First-principles data

crystal	space group	functional	remark	result	measured
cesium rubidium fluoride (CsRb₃F₃)	Pm-3m, No. 221	DFT (r2SCAN)	-	density 3.63 g/cm³; energy above competing phases 102 meV/atom; cohesive energy 3.15 eV/atom; states at Fermi level 0.10 per eV per atom	-
LiCu₃BrCl₃	R3m, No. 160	hybrid DFT (HSE06)	-	theoretical band gap 3.0 eV	-
Ruddlesden–Popper K₂La₂Ti₃O₁₀	-	hybrid DFT (HSE06)	-	theoretical least direct gap 3.76 eV	-
CuHg₂AsS₄	Cm, No. 8	r2SCAN+rVV10	-	formation energy -0.2 eV/atom	-
beryllium molybdenum nitride (Be₂Mo₃N₄)	P-3m1, No. 164	DFT (PBE)	-	magnetic moment 0.0 μB/atom	-
MnGeO3	Im-3	DFT (r2SCAN)	-	density 5.95 g/cm³; energy above competing phases 142 meV/atom; cohesive energy 4.88 eV/atom	MnGeO3 (orthopyroxene, Pbca): density 4.777 g/cm³ (calculated from lattice constants, X-ray diffraction)
monoclinic double perovskite Sr₂InNbO₆	-	r2SCANh	-	volume 13 Å³/atom	volume 13.35 Å³/atom (diffraction)
iridium arsenide (IrAs₃)	Im-3, No. 204	DFT (r2SCAN)	-	density 8.97 g/cm³; energy above competing phases -79 meV/atom; cohesive energy 4.43 eV/atom	density 9.12 g/cm³ (skutterudite)
LiFe(SO₄)F₂	P-1, No. 2	r2SCAN+U	-	largest atomic moment 4.07 μB; magnetisation 0.00 T; lead of parallel spins over the best other order -45 meV per magnetic atom	-
La2NCl3	Ibam	hybrid DFT (HSE06)	-	theoretical least direct gap 4.61 eV; density 4.45 g/cm³; energy above competing phases -93 meV/atom	-
Nb₃TeI₄Cl₃	P3m1, No. 156	r2SCAN+rVV10	-	theoretical band gap 0.9 eV	-
CuScP₂Se₆	P31c, No. 159	DFT (r2SCAN)	-	formation energy -0.6 eV/atom	-
Bi₃O₄Cl	C2/c, No. 15	DFT (r2SCAN)	-	volume 19 Å³/atom	volume 18.66 Å³/atom (293 K, diffraction)
lutetium nickel oxide (Lu₄Ni₃O₉)	P-1, No. 2	DFT (r2SCAN)	the magnetic order is undecided	magnetic moment 0.1 μB/atom	-
V₂O₄·H₂O	Fmm2, No. 42	DFT (r2SCAN)	-	density 2.85 g/cm³; energy above competing phases 146 meV/atom; cohesive energy 5.10 eV/atom	-
intermetallic CoNiPt₃Cu	P-6, No. 174	DFT (r2SCAN)	-	largest atomic moment 2.21 μB; size of the spin polarisation at Fermi level 52 %	-
hexagonal Dy(OH)₃	-	DFT (r2SCAN)	-	formation energy -2.1 eV/atom	-
vanadium fluoride (V₂F₅)	C2/c, No. 15	r2SCAN+U	-	largest atomic moment 2.19 μB; magnetisation 0.66 T; lead of parallel spins over the best other order 1.8 meV per magnetic atom	-
BiF5	I4/m	r2SCAN+D4	-	density 5.81 g/cm³	density 5400 kg/m³ (298 K)
Mn₄OSe₃	I-42m, No. 121	BEEF-vdW	-	formation energy -0.8 eV/atom	-
tantalum nickel silicide (TaNiSi)	P-62m, No. 189	DFT (PBE)	-	density 10.87 g/cm³; cohesive energy 6.42 eV/atom; states at Fermi level 0.86 per eV per atom	-
barium uranium gold silicide (BaUAu₄Si₄)	P4/mmm, No. 123	DFT (PBE)	-	largest atomic moment 2.45 μB; magnetisation 0.00 T; size of the spin polarisation at Fermi level 0.0 %; lead of parallel spins over the best other order -64 meV per magnetic atom	-
titanium manganese gallium germanide (TiMn₆Ga₂Ge₄)	P6/mmm, No. 191	DFT (r2SCAN)	-	density 7.34 g/cm³; cohesive energy 3.68 eV/atom; states at Fermi level 0.373 per eV per atom	-
Ra₃Fe₄O₈Cl₂	C2/m, No. 12	DFT (r2SCAN)	-	magnetic moment 0.0 μB/atom	-
rubidium cadmium bromide (RbCdBr₃)	P4/mbm, No. 127	hybrid DFT (HSE06)	-	theoretical least direct gap 2.53 eV	-
copper manganese oxide (CuMnO₃)	P-1, No. 2	hybrid DFT (HSE06)	-	band gap by HSE06 2.38 eV	-
intermetallic EuIrCu	Imma, No. 74	r2SCAN+U, with Eu²⁺ and U = 5 eV	-	position of the lowest empty 4f level by r2SCAN+U 8.4 eV; position of the highest filled 4f level by r2SCAN+U -1.1 eV	-
B2O3	Cc	r2SCAN+rVV10	-	magnetic moment 0.0 μB/atom	-
lithium manganese carbide (LiMn₃C)	Pm-3m, No. 221	DFT (r2SCAN)	-	largest atomic moment 3.23 μB; magnetisation 0.00 T; size of the spin polarisation at Fermi level 0.0 %; lead of parallel spins over the best other order -95 meV per magnetic atom	-
titanium tantalum vanadium carbide (Ti₂Ta₂VC₅)	I4/mmm, No. 139	DFT (r2SCAN)	-	shear modulus 218 GPa; Young's modulus 525 GPa	-
thallium copper manganese sulfide (TlCuMnS₂)	I-4m2, No. 119	DFT (r2SCAN)	-	density 6.24 g/cm³; energy above competing phases -13 meV/atom; cohesive energy 3.70 eV/atom	-
NiFe3O6	P21	r2SCAN+U	-	density 5.37 g/cm³; energy above competing phases 64 meV/atom	-